DFT results

* H8Li3N4Na [C2], at 4.5 GPa: DFT (PBEsol) lowest optical phonon at the zone centre (negative if imaginary) 87.10 cm⁻¹
* CdS [P63mc], +1% biaxial strain in the (10-10) plane: HSE06 hybrid DFT calculated band gap 2.0 eV [experimental value: unstrained CdS (phase not stated): band gap = 2.42 eV (direct, bulk)]
* Co3Ge2SiTa3 [P-6]: DFT (PBEsol) density 12.19 g/cm³, mean distance to the nearest neighbour 2.425 Å, lattice constant a 6.197 Å, lattice constant c 3.657 Å, mean distance from the Ta site to its 15 nearest neighbours 2.867 Å
* CsGd2Ag3Te5 [Cmcm]: PBE+U lattice constant a 4.615 Å, lattice constant b 16.47 Å, lattice constant c 18.78 Å [experimental value: a = 4.552, b = 16.255, c = 18.552 Å (293 K, diffraction, on the paper's own axes)]
* zinc-blende AlP, +1% biaxial strain in the (110) plane, other dimensions held: DFT (PBEsol) lowest optical phonon at the zone centre (negative if imaginary) 422.0 cm⁻¹, mean electronic relative permittivity 8.357, long-wavelength refractive index (mean over directions) 2.891 [experimental value: unstrained AlP (zincblende, F-43m): electronic permittivity = 7.6 (300 K), refractive index = 3 (300 K)]
* NTi [Fm-3m], on the lattice of HfN: DFT (PBE) elastic constant C44 127.8 GPa, Poisson's ratio (Hill average) 0.155, longitudinal speed of sound in a polycrystal 7.275 km/s, transverse speed of sound in a polycrystal 4.646 km/s, elastic Debye temperature 670.5 K [experimental value: unstrained NTi (B1, Fm-3m): Debye temperature = 636 K (calorimetric, computed per mole of metal atoms only, low-temperature specific heat); unstrained NTi (cubic, Fm-3m): Poisson's ratio = 0.19]
* FeMnNi2 [C2/m], +2% uniaxial strain along [100], other dimensions held: AM05 (remark: not the ground state) net moment 1.5 μB per atom
* As2Se3, sheet, +2.4% uniaxial strain along a shortest lattice vector: DFT-LDA lattice constant a 3.777 Å, lattice constant b 9.142 Å, mean distance to the nearest neighbour 2.507 Å, height between the outermost atoms 5.617 Å, shortest distance from Se to its first shell of neighbours 2.421 Å, longest distance from Se to its first shell of neighbours 2.973 Å
* SeTeW [P-6m2]: GW (G0W0@PBE) (remark: doubtful) calculated band gap 0.9 eV
* rock-salt BaTe: DFT (PBE) volume 44 Å³ per atom [experimental value: volume = 42.62 Å³/atom (diffraction)]
* HfPdTe4 [P2/m]: rVV10 (remark: without LO-TO splitting) top optical phonon 167 cm⁻¹
* CoGeNiSi [Pmm2], -1% biaxial strain in the (100) plane: rev-vdW-DF2 (remark: doubtful: it relaxed to a cell whose proportions differ from the given one's by over 8%) density of states within about 0.2 eV of the Fermi level 0.593 states/eV per atom, mean Fermi velocity 2.948 10⁵ m/s, energy relative to the unstrained cell 1.300 meV/atom, mean in-plane stress, positive in tension -1.601 GPa
* Ni3Sn2Zn3 [Pmm2], +1% uniaxial strain along [001]: DFT (PBE) calculated band gap 0.0 eV
* vacancy-ordered double perovskite Cl6Cs2Sn, +1.2% biaxial strain in the (001) plane: DFT (PBEsol) volume 31 Å³ per atom [experimental value: unstrained Cl6Cs2Sn (Fm-3m): volume = 30.77 Å³/atom (diffraction)]
* GaInO6Sc2 [P-3m1], +2% biaxial strain in the (0001) plane: GW (G0W0@PBE) calculated smallest direct gap 3.068 eV
* Bi2SSeTe, sheet: LAK (remark: doubtful) electron affinity 5.0 eV
* Bi2Se [P-3m1]: PW91 (remark: doubtful) density of states within about 0.4 eV of the Fermi level 0.469 states/eV per atom
* O6Si2Sn [C222], -2.4% uniaxial strain along [010]: HSE06@PBE calculated smallest direct gap 5.166 eV
* Al2NP [P3m1]: r2SCAN meta-GGA lowest optical phonon at the zone centre (negative if imaginary) 159.1 cm⁻¹
* HgSe2Zn [P3m1]: DFT (PBE) lowest optical phonon at the zone centre (negative if imaginary) 31.92 cm⁻¹
* AsCuK2 [Cmcm], -0.75% biaxial strain in the (001) plane: DFT (PBE) lattice constant a 10.08 Å, lattice constant b 7.565 Å, lattice constant c 6.000 Å, density 3.147 g/cm³, mean distance to the nearest neighbour 2.877 Å, shortest distance from Cu to its first shell of neighbours 2.355 Å
* L12-ordered CuPt3, +1.2% shear strain between [110] and [001]: DFT (PBE) mean distance to the nearest neighbour 2.742 Å, shortest distance from Pt to its first shell of neighbours 2.742 Å, longest distance from Pt to its first shell of neighbours 2.765 Å
* Ge6Si5Sn [P3m1], +1.5% biaxial strain in the (0001) plane: r2SCAN meta-GGA energy relative to the unstrained cell 5.610 meV/atom, mean in-plane stress, positive in tension 2.620 GPa
* BrPbS2Sb [C2/m]: DFT (PBEsol) (remark: without LO-TO splitting) top optical phonon 286 cm⁻¹
* InAl3As4 [Amm2]: DFT (PBE) volume 25 Å³ per atom
* Cd3Cu2P10 [R3m], +0.5% uniaxial strain along [1-100]: DFT (PBE) (remark: doubtful) mean electron mass 0.23 electron masses
* hexagonal La2O3, -1% biaxial strain in the (0001) plane: WC (remark: doubtful) mean electron mass 1.33 electron masses
* CN4Sn2 [Pm]: HSE06 hybrid DFT calculated smallest direct gap 1.007 eV
* LuO3Y [P3m1], -1% biaxial strain in the (0001) plane: SCAN hole mass (harmonic mean over directions) 0.957 m_e
* O6PbSrZr2 [Amm2], on the lattice of BaSrZr2O6: r2SCAN meta-GGA calculated smallest direct gap 4.037 eV
* chalcopyrite MgN2Si: DFT-LDA volume 10 Å³ per atom
* HfO2 [P42/nmc]: HSE06@PBE calculated band gap 6.4 eV [experimental value: HfO2 (phase not stated): band gap = 6.0 eV]